Simulation summary

formula	space group	system	experimental value	functional	remark	result
TiN	-	-1% uniaxial strain parallel to [110]	-	PET-OMAD-S (machine-learned potential)	-	elastic strain energy 1.114 meV per atom; longitudinal stress in uniaxial tension (+) or compression (−) -3.833 GPa
CuCl2	-	sheet	-	r2SCAN	doubtful	electron work function 6.7 eV
SbBiSe₂Te	No. 160	-	-	LDA	-	ΔE_f -0.3 eV/atom
In	No. 221	at p = 1 GPa	In (I4/mmm) at ambient pressure: volume = 26.14 Å³/atom (diffraction)	PBE	-	mean atomic volume 29 Å3/atom
B2NP	P3m1	-	-	PBE+D3(BJ)	-	electronic DOS in a window of about ±0.4 eV centered on the Fermi energy 0.222 states/eV per atom
TiSiO4	Cc	-	-	PBEsol	-	mean atomic volume 21 Å3/atom
MoSeTe	No. 187	-	-	r2SCAN	doubtful: it includes the strain energy of another functional's geometry	ΔE_f -0.5 eV/atom
ordered Ta₀.₅Nb₀.₅VN₂	No. 25	biaxially strained by +2% in the (001) plane	-	PBEsol	-	mean atomic volume 10 Å3/atom
VNbO₅	No. 6	biaxially strained by +1.6% in the (001) plane	-	r2SCANh	-	theoretical band gap 1.8 eV
Ti₇NiSi₈	No. 6	-	-	BLYP	doubtful: it includes the strain energy of another functional's geometry	ΔE_f -0.4 eV/atom
ordered AlP₀.₅As₀.₅	No. 160	-	-	r2SCAN	-	hole effective mass (harmonic mean over directions) 0.312 m0
Zr₅Bi₃P	No. 193	at the lattice parameters of Zr₅Bi₃As	-	PBE	-	mean nearest-neighbour distance 2.869 Å; ⟨d_NN⟩ (P site, 8-fold coordination) 2.731 Å
BiScO₃	No. 161	-1.5% biaxial strain in (0001), no Poisson relaxation	-	PBE	-	elastic strain energy 6.788 meV per atom; mean in-plane stress σ_∥ (positive = tensile) -5.415 GPa
HfGeO₄	No. 115	-	-	PBE	-	lowest zone-center optical phonon frequency (negative if imaginary) 30.66 cm-1
Sr₂RuSnO₆	No. 12	-	-	LDA	-	magnetic moment per atom 0.2 μB per atom
beta-Sn3N4	P63/m	-	-	PET-MAD-S 1.6 (machine-learned potential)	-	C44 31.15 GPa
ordered SnS₁.₅Te₀.₅	-	2D sheet	-	PBE	doubtful: the cells may differ in a second way, such as a distortion that only some of them made, so their differences needn't come from the stated change	mean nearest-neighbour distance 2.656 Å; vertical distance between the top and bottom atoms 3.361 Å; unit cell dimension a 3.788 Å; lattice parameter b 6.586 Å; ⟨d_NN⟩ (Sn site, 6-fold coordination) 2.693 Å
ThPb	No. 141	-	volume = 29.15 Å³/atom (diffraction)	PET-MAD-S 1.6 (machine-learned potential)	-	mean atomic volume 30 Å3/atom
ordered Hg₀.₅Zn₀.₅S₀.₇₅Se₀.₂₅	No. 156	-	-	r2SCAN	-	C33 125.0 GPa; C44 18.41 GPa; Poisson's ratio (Voigt–Reuss–Hill average) 0.346; longitudinal wave velocity of the polycrystalline aggregate 3.804 km s⁻¹; polycrystalline shear wave velocity 1.846 km s⁻¹; elastic Debye temperature θ_D 216.0 K
NaYO₂	No. 141	-	-	rSCAN	-	theoretical band gap 4.9 eV
TaVCN	No. 156	-	-	PET-OMat-S (machine-learned potential)	-	lowest zone-center optical phonon frequency (negative if imaginary) 194.9 cm-1
B₂AlAs₃	No. 44	-	-	LDA (VWN)	-	conduction-band effective mass 0.34 m0
Pb₂SnI₆	No. 156	biaxially strained by +3% in the (0001) plane	-	PBE0@PBE	-	theoretical band gap 3.2 eV
Ga₂AlAsSb₂	No. 156	-	-	LDA	-	ΔE_f -0.2 eV/atom
ZnSnO2	P4mm	-	-	LDA (VWN)	doubtful	conduction-band effective mass 0.33 m0
Ti2ZrC3	I4/mmm	-	-	PBEsol	-	theoretical band gap 0.0 eV
Ba₃HfSn₂O₉	No. 123	-	-	PBE	-	hole effective mass (harmonic mean over directions) 1.619 m0
WMo₂CrN₄	No. 156	-	-	PBE	-	theoretical band gap 0.0 eV
In4AlSb5	Cm	-	-	PBEsol	-	ΔE_f -0.1 eV/atom
one-dimensional long-period superstructure PdCu₃	No. 123	applied [001]–[100] shear of +1.8%	-	MACE-MPA-0 (machine-learned potential)	-	elastic strain energy 1.081 meV per atom; shear stress 1.491 GPa
ordered Hf₀.₅Zr₀.₅O₂	No. 4	biaxially strained by -0.8% in the (100) plane	-	HSE06@PBE	-	theoretical band gap 5.6 eV
ordered Sn₀.₅Ge₀.₅Se₀.₅Te₀.₅	No. 123	-	-	PET-OMAD-S (machine-learned potential)	-	Voigt–Reuss–Hill shear modulus 24.15 GPa; E_Hill 63.21 GPa; C11 84.07 GPa; C12 64.30 GPa; C13 12.50 GPa; C33 148.9 GPa